First-principles data

We ran optPBE-vdW on HfAu4Zn intermetallic [#2] and found that its average volume per atom is 18 A^3/atom.

When Cu2Ag2CaSrSi4 [#21] is calculated with mBEEF, the average volume per atom is 18 A^3/atom.

We ran r2SCAN meta-GGA on Mo2Ti3Si2C7 [#160] (ε_biax = -1.5% in the (0001) plane) and found that its average volume per atom is 12 A^3/atom.

When Sc2ZrGaC (scandium zirconium gallium carbide) [#123] is calculated with HSE03, the average volume per atom is 18 A^3/atom.

In experiments on unstrained SnSb2Te4 (R-3m), the volume is 31.94 Å³/atom (diffraction). When SnSb2Te4 [R-3m] (+1.2% biaxial strain in the (0001) plane) is calculated with DFT-LDA, the average volume per atom is 32 A^3/atom.

We ran r2SCAN meta-GGA on RhAgGeS4 [#74] and found that its average volume per atom is 19 A^3/atom.

When Hf2Si (hafnium silicide) [#140] is calculated with SevenNet-l3i5 (machine-learned potential), the average volume per atom is 19 A^3/atom.

When MnAl [P4/mmm] (at 5 GPa) is calculated with r2SCAN meta-GGA (remark: doubtful), the average volume per atom is 13 A^3/atom.

When MoGaSb (molybdenum gallium antimonide) [#107] is calculated with SG4, the average volume per atom is 17 A^3/atom.

We ran HSE06 hybrid DFT on SnCaSSe [#25] and found that its average volume per atom is 26 A^3/atom.

When HgAu2GeS2Se2 [#5] is calculated with DFT (PBEsol), the average volume per atom is 24 A^3/atom.

When HfZr3N4 [Pmmm] is calculated with r2SCAN meta-GGA, the average volume per atom is 12 A^3/atom.